First-principles data

Crystal	Space group	System	Method	Volume [Å³/atom]	measured
delafossite CuTaN2	R-3m	+1.2% biaxial strain in the (0001) plane	PBEsol	12	unstrained CuTaN2 (R-3m): volume = 12.38 Å³/atom (293 K, diffraction)
LiPdIn2	Fm-3m	-	LDA	17	-